Calculated properties

When GeTe (Fm-3m) is measured, the volume is 27.16 Å³/atom (diffraction). At the SCAN level, cubic GeTe (Fm-3m) shows a volume of 26 Å^3/atom.